{"compound": "L10 CoPt", "space_group": "P4/mmm, #123", "method": "WC", "volume [Å³/atom]": 13, "expt.": "volume = 13.34 Å³/atom (diffraction)"}
{"compound": "Mn3Ni", "space_group": "Pm-3m, #221", "method": "r²SCAN", "remark": "doubtful", "volume [Å³/atom]": 10}